Calculated properties

In experiments on bulk GeBi2Te4 (R-3m), the band gap is 0.2 eV. Calculations on an isolated sheet of GeBi₂Te₄ (space group R3̄m) (1 layer thick) with r2SCAN meta-GGA yield a calculated minimum vertical band gap of 1.255 eV. Calculations on the (100) surface of KLaHf2O6 (space group I-42m) (11.4 Å film) with HSE06@PBE yield a calculated minimum vertical band gap of 5.539 eV. Calculations on an isolated sheet of In₅GaTe₃Se₃ (space group Cm) (1 layer thick) with PBE0@PBE yield a calculated minimum vertical band gap of 2.904 eV. With HSE06 hybrid DFT, we obtain for the (100) surface of Ge2Si (space group Pmn21) (6.0 Å film, hydrogen-capped) a calculated minimum vertical band gap of 2.255 eV. With r2SCAN meta-GGA, we obtain for a (110)-cut slab of Mg₂Pb (thickness ~10 Å, Sn replacing the outermost Pb atoms) a calculated minimum vertical band gap of 0.326 eV. With DFT (PBE), we obtain for Sc₅InN₆ (space group Cmmm) a calculated minimum vertical band gap of 0.523 eV. Calculations on AuAlSe2 (space group Pmn21) with HSE06@PBE yield a calculated minimum vertical band gap of 1.010 eV. Calculations on a (112̄0)-oriented surface of InBPSb (space group P3m1) (5.9 Å thick film) with DFT (PBE) yield a calculated minimum vertical band gap of 0.616 eV. With HSE06 hybrid DFT, we obtain for a (101̄0)-oriented surface of Mg₂ZnO₃ (space group P3̄m1) (5.2 Å thick film) a calculated minimum vertical band gap of 2.719 eV. Calculations on an isolated sheet of ordered InTe₀.₂₅Se₀.₅S₀.₂₅ (space group Pm) (2-layer stack) with PBE+D3(BJ) yield a calculated minimum vertical band gap of 1.094 eV. Measurements on TiO2 (anatase, I41/amd) find a smallest direct gap of 3.98 eV (experiment quoted from earlier work). With PW91, we obtain for TiO₂-B a calculated minimum vertical band gap of 2.987 eV. Calculations on Al₃As₂Sb (space group Imm2) with HSE06 hybrid DFT yield a calculated minimum vertical band gap of 1.761 eV.